We ran AM05 on Cd2Mg2S3Te (Pmmm) (at 2 GPa) and found that its volume per atom is 20.6 Å^3/atom. When rutile NiF2 (P42/mnm) (+1.6% biaxial strain in the (001) plane) is calculated with r2SCAN, the volume per atom is 11.2 Å^3/atom. In experiments on unstrained NiF2 (P42/mnm), the volume is 11.11 Å³/atom (diffraction). When NbMo (Pm-3m) is calculated with PBE+D2, the volume per atom is 16.8 Å^3/atom. When trigonal MgCd₅S₆ (P31m, trigonal) (uniaxially strained by +2% along [0001]) is calculated with PBEsol, the volume per atom is 24.6 Å^3/atom. We ran PET-OMAD-S (machine-learned potential) on layered perovskite Sr₂MoO₄ (I4/mmm, tetragonal) and found that its volume per atom is 13.7 Å^3/atom. When beta-Si₃N₄ ((0001) in-plane biaxial strain of -1.6%) is calculated with GFN1-xTB (tight binding), the volume per atom is 11.1 Å^3/atom. As measured, unstrained Si3N4 (P63/m) has a volume of 10.39 Å³/atom (200 K, diffraction). When tetragonal TiSi₂C₃ (I-4m2, tetragonal) ((001) in-plane biaxial strain of -1%) is calculated with r2SCAN, the volume per atom is 11.1 Å^3/atom. We ran PBE on trigonal MgZn₂O₃ (P3m1, trigonal) ((10-10) in-plane biaxial strain of -4.5%) and found that its volume per atom is 11.8 Å^3/atom. We ran AM05 on NbN (Fm-3m) and found that its volume per atom is 10.7 Å^3/atom. Experiment gives it a volume of 10.47 Å³/atom (diffraction). When orthorhombic Ga₂Al₂SbPAs₂ (Aem2, orthorhombic) ((010) in-plane biaxial strain of -4.5%) is calculated with PBEsol, the volume per atom is 22.2 Å^3/atom. We ran LDA on cubic BaSnN₃ (Pm-3m, cubic) (under 1.5 GPa pressure) and found that its volume per atom is 14.6 Å^3/atom. When rhombohedral Y₃Sc₄N₇ (R3m, rhombohedral) is calculated with PBE, the volume per atom is 12.9 Å^3/atom.